cubic Ba2ZrSnO6 (Fm-3m) | DFT-HSE06 | calculated direct band gap: 5.878 eV; vs measured: BaZr0.5Sn0.5O3 (alloy, Pm-3m): band gap 4.2 eV (UV-vis diffuse reflectance at room temperature)
ScN (P63/mmc), +1.5% biaxial strain in the (0001) plane | PBE0 | calculated direct band gap: 2.992 eV; vs measured: unstrained ScN (rock-salt, Fm-3m): smallest direct gap 2.1 eV
GeSb2Se2Te2, sheet | DFT-HSE06 (remark: doubtful: the step to a band edge, which was taken from another method's bands, may not hold here) | calculated direct band gap: 0.533 eV
tetragonal Hf2ZrSiO8 (P-4m2), at 1.5 GPa | DFT-PBE | calculated direct band gap: 1.748 eV
rhombohedral CsGeBr3 (R3m) | PBEsol+D3(BJ) (remark: doubtful: the gap is so narrow that the bands may be crossed or inverted) | calculated direct band gap: 0.083 eV
monoclinic In2AlP2As (Cm), -2% uniaxial strain along [010] | PBE0 | calculated direct band gap: 2.400 eV
MgZnO2 (P4/mmm), +2% uniaxial strain along [100], other dimensions held | GW (G₀W₀@PBE) | calculated direct band gap: 4.673 eV; vs measured: MgZnO2 (alloy, P63mc): band gap 4.5 eV (film)
monoclinic Ga5AlP4As2 (Cm) | HSE06@PBE | calculated direct band gap: 2.147 eV
tetragonal ordered Sc0.5Al0.5N (P4/mmm), +2% uniaxial strain along [100], other dimensions held | GW (G₀W₀@PBE) | calculated direct band gap: 1.715 eV
cubic potassium hexabromostannate(IV) (Fm-3m) | PW91 | calculated direct band gap: 1.211 eV
orthorhombic magnesium chromite (MgCr2O4) (Cmc21) | DFT (LDA) | calculated direct band gap: 1.065 eV; vs measured: MgCr2O4 (Fd-3m): band gap 2.98 eV (nanostructure)
monoclinic Cu2InGaO4 (P2/m), -2% uniaxial strain along [100] | B3LYP | calculated direct band gap: 2.652 eV
cubic caesium fluoride (CsF) (F-43m) | GW (G₀W₀@LDA) | calculated direct band gap: 8.369 eV
trigonal ordered Sn0.5Si0.5Se2 (P-3m1) | PBE+D3(BJ) (remark: doubtful: the gap is so narrow that the bands may be crossed or inverted) | calculated direct band gap: 0.600 eV
rhombohedral lanthanum indium oxide (LaInO3) (R-3c) | HSEsol | calculated direct band gap: 4.427 eV
rhombohedral ordered Sc0.5Ga0.5N (R-3m), on the lattice of ScInN2 | DFT-HSE06 | calculated direct band gap: 2.647 eV